hexagonal YRu₂Cu₃ (P6/mmm, no. 191)
functional: hybrid DFT (HSE06)
remark: without LO-TO splitting
maximum zone-center phonon frequency (no LO-TO splitting): 299 cm-1

trigonal GaAl₂P₃ (P3m1, no. 156)
functional: GLLB-SC
electron effective mass: 0.35 mₑ

ZrPtS4 (C2/m)
functional: HSE06+D3
atomic volume: 21.5 Å³ per atom

hexagonal Ni₆HfGe₄ (P6̄m2, no. 187)
functional: hybrid DFT (HSE06)
atomic volume: 12.9 Å³ per atom

trigonal HfTiVS₆ (P3m1, no. 156)
functional: rev-vdW-DF2
formation enthalpy: -1.36 eV atom⁻¹

tetragonal CsCuBr₂I (I4/mmm, no. 139)
functional: DFT-PBEsol
atomic volume: 31.4 Å³ per atom

C14H12O8S4 (P-1)
functional: r²SCAN+D4
electron effective mass: 3.21 mₑ

rhombohedral CuInSn (R3m, no. 160)
functional: DFT (r2SCAN)
atomic volume: 21.5 Å³ per atom

rhombohedral Ca₄Co₃Ir₃Pb₂ (R3̄m, no. 166), +3% biaxial strain in the (0001) plane
functional: TASK
net spin moment: 0.38 μB/atom

rhombohedral KYbO₂ (R3̄m, no. 166), on the lattice of RbYbO2
functional: HSE06+BSE
lowest direct exciton binding energy: 0.575 eV
first bright exciton energy EX: 4.438 eV
real part of the complex refractive index at 589 nm with excitonic effects: 1.924

triclinic AgCdGaTe₃ (P1, no. 1), Cm order with 71% unlike pairs
functional: DFT (r2SCAN)
atomic volume: 32.2 Å³ per atom

α-tetrathiafulvalene (C6H4S4) (P21/c)
functional: DFT (LDA)
calculated band gap: 1.16 eV

L12 Fe3Pt (Pm-3m), +3% uniaxial strain along [110]
functional: DFT-PBEsol
net spin moment: 2.12 μB/atom
observed: unstrained Fe0.75Pt0.25 (Pm-3m): saturation moment per atom = 2.15 μB

stannite Cu2ZnSiTe4 (I-42m), -3% biaxial strain in the (110) plane
functional: PET-OMat-S (machine-learned potential)
strain energy Es: 14.58 meV/atom
average in-plane stress (tensile positive): -2.862 GPa

HfZrB4 (P6/mmm)
functional: DFT (r2SCAN)
atomic volume: 10.1 Å³ per atom

trigonal In₅AlN₃Sb₃ (P3m1, no. 156)
functional: hybrid DFT (HSE06)
remark: doubtful: it includes the strain energy of another functional's geometry
formation enthalpy: 0.14 eV atom⁻¹

monoclinic Cd₃S₂Se (C2/c, no. 15)
functional: hybrid DFT (HSE06)
calculated direct gap Eg,dir: 0.738 eV

Zr2V6SiGe3 (C2)
functional: MGGAC
net spin moment: 0.17 μB/atom

orthorhombic PtNi (Pmmn, no. 59), +2% uniaxial strain along [001], other dimensions held
functional: DFT-PBEsol
remark: doubtful
mean carrier speed at the Fermi energy: 2.486 10⁵ m/s

monoclinic La₃Al₁₅Ge₅O₃₇ (Cc, no. 9)
functional: hybrid DFT (HSE06)
Ge-site bond distance averaged over the first neighbor shell: 1.889 Å

LiLuO2 (I41/amd)
functional: TASK
hole effective mass mh* harmonically averaged over directions: 1.001 mₑ

rock-salt SrO (Fm-3m), +2% biaxial strain in the (110) plane
functional: hybrid DFT (HSE06)
atomic volume: 17.7 Å³ per atom
observed: unstrained SrO (Fm-3m): volume = 17.01 Å³/atom (diffraction)

monoclinic Zn₂Pb₄I₁₁Br (Pm, no. 6)
functional: vdW-DF-C09
electron effective mass: 0.33 mₑ

monoclinic C₆H₁₈BGaO (P2₁/c, no. 14), at 1 GPa
functional: revPBE0
calculated direct gap Eg,dir: 7.936 eV

triclinic C₁₈H₁₂N₄ (P1̄, no. 2), at 1 GPa
functional: r²SCAN+D3(BJ)
electron effective mass: 1.00 mₑ

triclinic C₅H₄P₂O₃Te₂ (P1̄, no. 2)
functional: rVV10
electron effective mass: 2.80 mₑ

monoclinic Cd₂Sn₂PSb₃ (C2, no. 5)
functional: WC
remark: doubtful: it includes the strain energy of another functional's geometry
formation enthalpy: 0.00 eV atom⁻¹

rhombohedral CuPdSn₆ (R3̄, no. 148)
functional: SevenNet-l3i5 (machine-learned potential)
G_VRH: 5.83 GPa
Hill-averaged Young's modulus: 16.85 GPa
elastic constant C11: 66.76 GPa
elastic constant C12: 55.41 GPa
elastic constant C13: 46.54 GPa
elastic constant C33: 51.38 GPa

monoclinic Fe₃Pt₂Ni (C2/m, no. 12), at 9 GPa
functional: DFT-PBEsol
atomic volume: 12.2 Å³ per atom

cubic Sc₂Ni₆B (Fm3̄m, no. 225), +2.4% uniaxial strain along [110]
functional: HSE12s
density of states within about 0.2 eV of the Fermi energy: 0.455 states/eV per atom
strain energy Es: -4.050 meV/atom
uniaxial stress σ (positive in tension): -0.640 GPa

hexagonal NbMnAl (P6₃/mmc, no. 194), spins ferromagnetic
functional: HISS
net spin moment: 0.96 μB/atom

orthorhombic Fe₅In₂Si (Fmmm, no. 69), on the lattice of Fe5Al2Si
functional: DFT-PBEsol
average distance from each atom to its closest neighbor: 2.360 Å
average of the 14 shortest interatomic distances from the In site: 2.639 Å